- AuGaSSe (P-6m2): r²SCAN+D3(BJ) density of states within about 0.2 eV of the Fermi level 0.332 states/eV per atom
- 14H-CSi (P3m1), (0001) in-plane biaxial strain of +2%: PET-OMat-S (machine-learned potential) volume 10.9 Å³/atom [observed: unstrained CSi (P3m1): volume 10.35 Å³/atom (diffraction)]
- low cristobalite (O2Si): PBE0@PBE calculated smallest direct gap 8.098 eV [observed: O2Si (P42/mnm): optical gap 8.75 eV (single crystal, 290 K, optical absorption threshold)]
- Ba2TiSnO6 (P4/mmm), +2% biaxial strain in the (110) plane: rigid-ion Morse (force field) volume 13.7 Å³/atom
- GeO4Si (P21/c), +0.75% uniaxial deformation along [001]: HSE06@PBE calculated smallest direct gap 5.061 eV
- Al2LaO12Y5 (Cm), applied [001]–[010] shear of +2.25%: DFT-PBEsol (remark: doubtful) hole mass (harmonic mean over directions) 1.953 m_e
- AlCu7 (R-3m), (11-20) in-plane biaxial strain of -1.6%: DFT-PBEsol lattice constant c 48.37 Å, density 8.415 g/cm³, mean distance to the nearest neighbour 2.485 Å, shortest distance from Cu to its first shell of neighbours 2.475 Å, longest distance from Cu to its first shell of neighbours 2.625 Å, strain normal to the (11-20) plane 1.722 %
- LaNdSe6, isolated sheet, constrained to the NdLaTe6 lattice: DFT-HSE06 magnetic moment 0.37 μB/atom
- LaSi2NbO8 (I-4m2): DFT-PBE volume 12.1 Å³/atom
- S3SeW2 (P3m1), at 1.5 GPa: PBE+D3(BJ) lowest optical phonon at the zone centre (negative if imaginary) 33.55 cm⁻¹, mean electronic relative permittivity 12.45, long-wavelength refractive index (mean over directions) 3.529
- WMoO6 (Pmma), -1% biaxial strain in the (100) plane: PET-OMat-S (machine-learned potential) volume 14.1 Å³/atom
- AlAs3GaIn (P3m1): DFT-HSE06 calculated band gap 1.04 eV